Calculated properties

[Boltzmann equation in r2SCAN] Cu3PSe2S2 [Pmn21]: fraction of the phonon thermal conductivity carried by interband tunneling at 300 K (r2SCAN BTE) = 5.07 %, r2SCAN anisotropy ratio (max/min) of the lattice thermal conductivity κ_L at 300 K = 1.37, lattice thermal conductivity along the least conductive direction at 300 K (r2SCAN) = 2.20 W m⁻¹ K⁻¹, r2SCAN average phonon linewidth-to-frequency ratio at 300 K = 3.5 %, directionally averaged lattice thermal conductivity κ_L at 300 K from the r2SCAN phonon BTE = 2.61 W m⁻¹ K⁻¹
[Boltzmann equation in r2SCAN+rVV10] HfSSe2 [P21/m, #11]: fraction of the phonon thermal conductivity carried by interband tunneling at 300 K (r2SCAN BTE) = 7.00 %, mean fractional phonon linewidth at T = 300 K from r²SCAN Boltzmann transport calculations = 5.70 %, directionally averaged lattice thermal conductivity κ_L at 300 K from the r2SCAN phonon BTE = 2.02 W m⁻¹ K⁻¹
[Boltzmann equation in r2SCAN] BaBi2O6 [P-31m, #162]: fraction of the phonon thermal conductivity carried by interband tunneling at 300 K (r2SCAN BTE) = 3.28 %, r2SCAN anisotropy ratio (max/min) of the lattice thermal conductivity κ_L at 300 K = 1.9, lattice thermal conductivity along the least conductive direction at 300 K (r2SCAN) = 2.60 W m⁻¹ K⁻¹, r2SCAN average phonon linewidth-to-frequency ratio at 300 K = 1.5 %, directionally averaged lattice thermal conductivity κ_L at 300 K from the r2SCAN phonon BTE = 4.17 W m⁻¹ K⁻¹
[Boltzmann equation in r2SCAN] SrTa8O14 [Pbam]: fraction of the phonon thermal conductivity carried by interband tunneling at 300 K (r2SCAN BTE) = 6.46 %, κ_L,max/κ_L,min at 300 K (r2SCAN, BTE) = 1.76, worst-direction phonon thermal conductivity k_ph at 300 K (Boltzmann transport, r2SCAN) = 4.15 W m⁻¹ K⁻¹, mean fractional phonon linewidth at T = 300 K from r²SCAN Boltzmann transport calculations = 1.26 %, directionally averaged lattice thermal conductivity κ_L at 300 K from the r2SCAN phonon BTE = 5.54 W m⁻¹ K⁻¹
[Boltzmann equation in r2SCAN+rVV10] Ga2SbP [I-42d]: fraction of the phonon thermal conductivity carried by interband tunneling at 300 K (r2SCAN BTE) = 0.54 %, κ_L,max/κ_L,min at 300 K (r2SCAN, BTE) = 1.13, worst-direction phonon thermal conductivity k_ph at 300 K (Boltzmann transport, r2SCAN) = 25.21 W m⁻¹ K⁻¹, mean fractional phonon linewidth at T = 300 K from r²SCAN Boltzmann transport calculations = 0.45 %, directionally averaged lattice thermal conductivity κ_L at 300 K from the r2SCAN phonon BTE = 27.41 W m⁻¹ K⁻¹
[Boltzmann equation in r2SCAN] Ag2GaInO4 [P-3m1, #164]: fraction of the phonon thermal conductivity carried by interband tunneling at 300 K (r2SCAN BTE) = 2.21 %, κ_L,max/κ_L,min at 300 K (r2SCAN, BTE) = 1.59, worst-direction phonon thermal conductivity k_ph at 300 K (Boltzmann transport, r2SCAN) = 11.18 W m⁻¹ K⁻¹, mean fractional phonon linewidth at T = 300 K from r²SCAN Boltzmann transport calculations = 2.40 %, average lattice thermal conductivity at 300 K (r2SCAN) = 13.4 W m⁻¹ K⁻¹
[Boltzmann equation in r2SCAN] arsenopyrite-type RuSbTe: fraction of the phonon thermal conductivity carried by interband tunneling at 300 K (r2SCAN BTE) = 0.60 %, κ_L,max/κ_L,min at 300 K (r2SCAN, BTE) = 1.12, worst-direction phonon thermal conductivity k_ph at 300 K (Boltzmann transport, r2SCAN) = 16.41 W m⁻¹ K⁻¹, mean fractional phonon linewidth at T = 300 K from r²SCAN Boltzmann transport calculations = 0.24 %, average lattice thermal conductivity at 300 K (r2SCAN) = 17.56 W m⁻¹ K⁻¹
[Boltzmann equation in r2SCAN] chromium dinitride (CrN2) [P63/mmc, #194]: fraction of the phonon thermal conductivity carried by interband tunneling at 300 K (r2SCAN BTE) = 0.05 %, r2SCAN anisotropy ratio (max/min) of the lattice thermal conductivity κ_L at 300 K = 1.23, lattice thermal conductivity along the least conductive direction at 300 K (r2SCAN) = 165.84 W m⁻¹ K⁻¹, r2SCAN average phonon linewidth-to-frequency ratio at 300 K = 0.2 %, directionally averaged lattice thermal conductivity κ_L at 300 K from the r2SCAN phonon BTE = 178.56 W m⁻¹ K⁻¹
[Boltzmann equation in r2SCAN] KAuSe2 [P4/mbm]: fraction of the phonon thermal conductivity carried by interband tunneling at 300 K (r2SCAN BTE) = 2.99 %, κ_L,max/κ_L,min at 300 K (r2SCAN, BTE) = 11.01, worst-direction phonon thermal conductivity k_ph at 300 K (Boltzmann transport, r2SCAN) = 0.63 W m⁻¹ K⁻¹, mean fractional phonon linewidth at T = 300 K from r²SCAN Boltzmann transport calculations = 3.04 %, average lattice thermal conductivity at 300 K (r2SCAN) = 2.73 W m⁻¹ K⁻¹
[Boltzmann equation in r2SCAN] Heusler AlFe2V: fraction of the phonon thermal conductivity carried by interband tunneling at 300 K (r2SCAN BTE) = 0.16 %, κ_L,max/κ_L,min at 300 K (r2SCAN, BTE) = 1.00, worst-direction phonon thermal conductivity k_ph at 300 K (Boltzmann transport, r2SCAN) = 89.94 W m⁻¹ K⁻¹, r2SCAN average phonon linewidth-to-frequency ratio at 300 K = 0.2 %, average lattice thermal conductivity at 300 K (r2SCAN) = 89.94 W m⁻¹ K⁻¹; vs measured: thermal conductivity 26 W/(m K) (polycrystal, 300 K, less the electrons' part, laser flash and 3-omega)
[Boltzmann equation in r2SCAN] Al4SiO8 [C2/m]: fraction of the phonon thermal conductivity carried by interband tunneling at 300 K (r2SCAN BTE) = 2.00 %, κ_L,max/κ_L,min at 300 K (r2SCAN, BTE) = 2.42, worst-direction phonon thermal conductivity k_ph at 300 K (Boltzmann transport, r2SCAN) = 17.09 W m⁻¹ K⁻¹, mean fractional phonon linewidth at T = 300 K from r²SCAN Boltzmann transport calculations = 1.00 %, average lattice thermal conductivity at 300 K (r2SCAN) = 27.74 W m⁻¹ K⁻¹
[Boltzmann equation in r2SCAN] MgHg2CdTe4 [I-42m]: fraction of the phonon thermal conductivity carried by interband tunneling at 300 K (r2SCAN BTE) = 10.00 %, κ_L,max/κ_L,min at 300 K (r2SCAN, BTE) = 1.42, worst-direction phonon thermal conductivity k_ph at 300 K (Boltzmann transport, r2SCAN) = 0.63 W m⁻¹ K⁻¹, mean fractional phonon linewidth at T = 300 K from r²SCAN Boltzmann transport calculations = 5.30 %, average lattice thermal conductivity at 300 K (r2SCAN) = 0.80 W m⁻¹ K⁻¹
[Boltzmann equation in r2SCAN+rVV10] As12Sn3Sr14 [R3, #146]: fraction of the phonon thermal conductivity carried by interband tunneling at 300 K (r2SCAN BTE) = 23.46 %, κ_L,max/κ_L,min at 300 K (r2SCAN, BTE) = 1.06, worst-direction phonon thermal conductivity k_ph at 300 K (Boltzmann transport, r2SCAN) = 0.96 W m⁻¹ K⁻¹, mean fractional phonon linewidth at T = 300 K from r²SCAN Boltzmann transport calculations = 1.95 %, average lattice thermal conductivity at 300 K (r2SCAN+rVV10) = 1 W m⁻¹ K⁻¹
[Boltzmann equation in r2SCAN] Be2O7SiY2 [P-421m, #113]: fraction of the phonon thermal conductivity carried by interband tunneling at 300 K (r2SCAN BTE) = 7.66 %, κ_L,max/κ_L,min at 300 K (r2SCAN, BTE) = 1.11, worst-direction phonon thermal conductivity k_ph at 300 K (Boltzmann transport, r2SCAN) = 7.42 W m⁻¹ K⁻¹, mean fractional phonon linewidth at T = 300 K from r²SCAN Boltzmann transport calculations = 1.57 %, average lattice thermal conductivity at 300 K (r2SCAN) = 7.69 W m⁻¹ K⁻¹
[Boltzmann equation in r2SCAN] LaMnO6Sb [P312, #149]: fraction of the phonon thermal conductivity carried by interband tunneling at 300 K (r2SCAN BTE) = 2.19 %, mean fractional phonon linewidth at T = 300 K from r²SCAN Boltzmann transport calculations = 1.00 %
[Boltzmann equation in r2SCAN] Sr2Zr7O16 [R-3]: fraction of the phonon thermal conductivity carried by interband tunneling at 300 K (r2SCAN BTE) = 11.93 %, κ_L,max/κ_L,min at 300 K (r2SCAN, BTE) = 1.18, worst-direction phonon thermal conductivity k_ph at 300 K (Boltzmann transport, r2SCAN) = 5.67 W m⁻¹ K⁻¹, mean fractional phonon linewidth at T = 300 K from r²SCAN Boltzmann transport calculations = 2.32 %, directionally averaged lattice thermal conductivity κ_L at 300 K from the r2SCAN phonon BTE = 6.02 W m⁻¹ K⁻¹, average lattice thermal conductivity at 300 K for a grain size of 20 nm (r2SCAN) = 2.67 W m⁻¹ K⁻¹